Benchmark for apatite-type Ba5(AsO4)3Cl

Volume
- calculated, DFT-r2SCAN: 17.92 Å³/atom
- lab: 17.79 Å³/atom (298 K, diffraction)